Calculated properties

orthorhombic PtSi (Pnma, No. 62); DFT (PBEsol); a 5.580 Å; b-axis length 3.603 Å; unit-cell parameter c 5.925 Å; crystal density 12.44 g/cm3; average nearest-neighbor distance ⟨dNN⟩ 2.423 Å; avg. distance from Pt to its 10 NNs 2.666 Å; vs lab value: a = 5.595, b = 3.603, c = 5.932 Å (diffraction, on the paper's own axes), density 12.4 g/cm³ (300 K)
tetragonal BaTiO3 (P4mm); DFT (PBE); a 3.997 Å; unit-cell parameter c 4.203 Å; crystal density 5.767 g/cm3; average nearest-neighbor distance ⟨dNN⟩ 2.094 Å; avg. distance from Ba to its 12 NNs 2.879 Å; vs lab value: a = 3.995, c = 4.034 Å (tetragonal, phase stable 278-393 K), density 6 g/cm³ (300 K)
WSTe, two-dimensional structure; r2SCAN+D3(BJ); a 3.349 Å; average nearest-neighbor distance ⟨dNN⟩ 2.523 Å; thickness excluding van der Waals radii 3.370 Å
ordered Cd0.5Zn0.5Te (P3m1, No. 156); DFT (PBEsol); a 4.410 Å; unit-cell parameter c 7.302 Å; crystal density 5.846 g/cm3; average nearest-neighbor distance ⟨dNN⟩ 2.673 Å; avg. distance from Cd to its 4 NNs 2.771 Å
BiSbSTe2, two-dimensional structure, two monolayers stacked with a 180° twist, tellurium above tellurium; PBE+D3(BJ); a 4.170 Å; average nearest-neighbor distance ⟨dNN⟩ 2.960 Å; thickness excluding van der Waals radii 17.75 Å; interlayer separation d (center to center) 10.78 Å
ZrSSe, sheet, two layers, turned 180°, S over S; PBE+D3(BJ); a 3.698 Å; average nearest-neighbor distance ⟨dNN⟩ 2.601 Å; thickness excluding van der Waals radii 9.040 Å; interlayer separation d (center to center) 5.990 Å
HfSTe, sheet, two layers, parallel, Te over Hf; PBE+D3(BJ); a 3.747 Å; average nearest-neighbor distance ⟨dNN⟩ 2.649 Å; thickness excluding van der Waals radii 9.596 Å; interlayer separation d (center to center) 6.370 Å
HfMoN2 (P-6m2, No. 187); DFT (PBE); a 2.958 Å; unit-cell parameter c 5.823 Å; crystal density 11.38 g/cm3; average nearest-neighbor distance ⟨dNN⟩ 2.211 Å; avg. distance from Hf to its 6 NNs 2.316 Å
PbSe, two-dimensional structure, two monolayers stacked with a 180° twist, lead over hollow sites; rev-vdW-DF2; a 4.073 Å; average nearest-neighbor distance ⟨dNN⟩ 2.821 Å; thickness excluding van der Waals radii 5.965 Å; interlayer separation d (center to center) 4.407 Å
SnZnTe2, two-dimensional structure, bilayer, 0° twist, Te at the hollow site; r2SCAN+D3(BJ); a 4.272 Å; average nearest-neighbor distance ⟨dNN⟩ 2.706 Å; thickness excluding van der Waals radii 13.49 Å; interlayer separation d (center to center) 8.443 Å
ordered ZnS0.5Se0.5 (P-4m2, No. 115); DFT (PBEsol); a 3.884 Å; unit-cell parameter c 5.490 Å; crystal density 4.847 g/cm3; average nearest-neighbor distance ⟨dNN⟩ 2.358 Å; avg. distance from Se to its 4 NNs 2.421 Å
GeScSbSe4, sheet, two layers, turned 180°, Se over Se; PBE+D3(BJ); a 3.865 Å; average nearest-neighbor distance ⟨dNN⟩ 2.673 Å; thickness excluding van der Waals radii 23.29 Å; interlayer separation d (center to center) 13.38 Å